Computed values

[PET-OMat-S (machine-learned potential)] Ni4Cu5Sn3 (P3m1), +1% biaxial strain in the (11-20) plane: volume = 14 Å³ per atom
[PET-MAD-S 1.6 (machine-learned potential)] tetragonal La2Pt2Pd4B (No. 139), under biaxial strain of +1% in the (001) plane: volume = 18 Å³ per atom
[DFT (PBEsol)] orthorhombic Pt3Rh2CuAl6 (No. 65): volume = 14 Å³ per atom
[DFT (r2SCAN)] tetragonal Hf5RhNi4 (No. 123): volume = 16 Å³ per atom
[hybrid DFT (HSE06)] rhombohedral LaY4 (No. 166): volume = 34 Å³ per atom
[DFT (r2SCAN)] orthorhombic In4B3P7 (No. 44), at a pressure of 6 GPa: volume = 18 Å³ per atom
[DFT (PBEsol)] tetragonal CaMnRhP2 (No. 119): volume = 15 Å³ per atom
[MACE-MPA-0 (machine-learned potential)] rhombohedral RbPrSe2 (No. 166), under biaxial strain of +0.8% in the (10-10) plane: volume = 34 Å³ per atom; vs experimental value: unstrained RbPrSe2 (R-3m): volume = 32.34 Å³/atom (153 K, diffraction)
[DFT (r2SCAN)] tetragonal TiCr2Co9 (No. 123): volume = 10 Å³ per atom
[DFT (r2SCAN)] orthorhombic U2TlSe6 (No. 71), under biaxial strain of +3.6% in the (001) plane (remark: doubtful): volume = 29 Å³ per atom; vs experimental value: unstrained U2TlSe6 (Immm): volume = 26.97 Å³/atom (100 K, diffraction)
[DFT (r2SCAN)] monoclinic Ta2Nb2C5 (No. 8), under biaxial strain of +1.2% in the (001) plane: volume = 12 Å³ per atom
[DFT (LDA)] Sr2CuO2I (R-3m): volume = 23 Å³ per atom
[DFT (r2SCAN)] trigonal Mg3HgZn4Se8 (No. 156): volume = 25 Å³ per atom
[DFT (PBEsol)] monoclinic Au6Ge5 (No. 12): volume = 19 Å³ per atom
[DFT (PBEsol)] rhombohedral PuCo3 (No. 166) (remark: doubtful): volume = 13 Å³ per atom
[DFT (r2SCAN)] orthorhombic Fe3Co3Ni2 (No. 71): volume = 11 Å³ per atom